According to PBEsol, monoclinic Ba2LaRhO6 [C2/m] has a magnetic moment per atom of 0.20 Bohr magnetons per atom.
According to PBEsol+DMFT, monoclinic Pt2VS6 [C2/m] (lattice fixed to that of Pt2TaS6) has a maximum PM-phase persistent d-shell moment of 1.141 Bohr magnetons, a largest unscreened (instantaneous) d-shell local moment of 1.944 Bohr magnetons and a quasiparticle mass enhancement of 2.008.
At the HSE06+D3 level, trigonal WSSe [P3m1] shows a calculated E_g^dir of 1.200 eV. Experimentally, WSSe (alloy, P63/mmc) has an optical gap of 1.77 eV (1 layer, micro-photoluminescence peak).
At the PBEsol level, FeAl [Pnma] shows a volume of 12.4 Å3/atom. Experiment gives FeAl (Pm-3m) a volume of 12.32 Å³/atom (diffraction).
At the LDA level, Ta3NbMo2 [I4/mmm] (-0.5% biaxial strain in the (001) plane) shows a density of electronic states g(E) within roughly 0.4 eV on either side of the Fermi level of 0.990 states/eV per atom.
According to HSE06, tetragonal BaYMn4P4 [P4/mmm] (under 1.5 GPa pressure) has a density of electronic states g(E) within roughly 0.2 eV on either side of the Fermi level of 0.260 states/eV per atom, a spin polarization ratio near the Fermi energy of -20.83 % and a largest on-site spin moment of 4.171 Bohr magnetons.
According to mTASK, orthorhombic PbCd2STe2 [Imm2] (+1% (001) biaxial strain) has a calculated bandgap of 2.33 eV.
At the optB86b-vdW level, C2H6N10O2 [P-1] (-1% biaxial strain in the (001) plane) (remark: doubtful) shows a harmonic average of the effective mass of holes over crystal directions of 5.544 m₀.
According to PBEsol+D3(BJ), Li2HgSiS3Se [Cm] (Cm order with 50% unlike pairs) (remark: doubtful: it includes the strain energy of another functional's geometry) has an enthalpy of formation of -0.88 eV/atom.
At the PBEsol level, hexagonal RhCo7 [P-6m2] (+2.4% (11-20) biaxial strain, out-of-plane dimension fixed) shows a magnetic moment per atom of 1.55 Bohr magnetons per atom.
According to PBEsol+DMFT, tetragonal LaCoAs2 [P4/nmm] has a maximum PM-phase persistent d-shell moment of 0.385 Bohr magnetons, a largest unscreened (instantaneous) d-shell local moment of 1.466 Bohr magnetons and a quasiparticle mass enhancement of 1.509.
According to MACE-MPA-0 (machine-learned potential), trigonal Ta3Co2Mo4 [P-3m1] has an incompressibility of 224 GPa.